Computed values

Q: What does DFT-r2SCAN give for SrMg2N2 (space group P-3m1, #164) ([1-100] axis strained uniaxially by -1.5%)?
A: The cell volume per atom is 14.2 Å3/atom.

Q: What does DFT-r2SCAN give for MoAs (space group P-6m2)?
A: The bulk modulus B is 197 GPa.

As measured, CdGa2Se4 (I-4) has a volume of 25.28 Å³/atom (diffraction).
Task: estimate the DFT-HSE06 result for CdGa2Se4 (space group P-42m).
Answer: cell volume per atom 26.3 Å3/atom

Q: What does mBJ give for FrRb2TaO4 (space group I-42m, #121) (same cell size and shape as FrK2TaO4)?
A: The calculated minimum vertical band gap is 5.950 eV.

Task: estimate the DFT-r2SCAN result for Ti3Rh2CoAl3 (space group P-62m, #189).
Answer: magnetization M 0.06 μ_B/atom

Q: What does HSE12 give for MgZrIrCo (space group F-43m, #216) ((110) plane strained biaxially by +3%) (remark: without LO-TO splitting)?
A: The highest-frequency Γ mode without LO–TO splitting is 321 cm⁻¹.

Task: estimate the DFT-HSE06 result for Pd2CuSn (space group I4/mmm, #139) ((010) plane strained biaxially by -4.5%) (remark: without LO-TO splitting).
Answer: highest-frequency Γ mode without LO–TO splitting 213 cm⁻¹

Task: estimate the DFT-PBEsol result for Mn5Fe3N2 (space group I4/mmm, #139) (remark: doubtful).
Answer: formation energy -0.19 eV per atom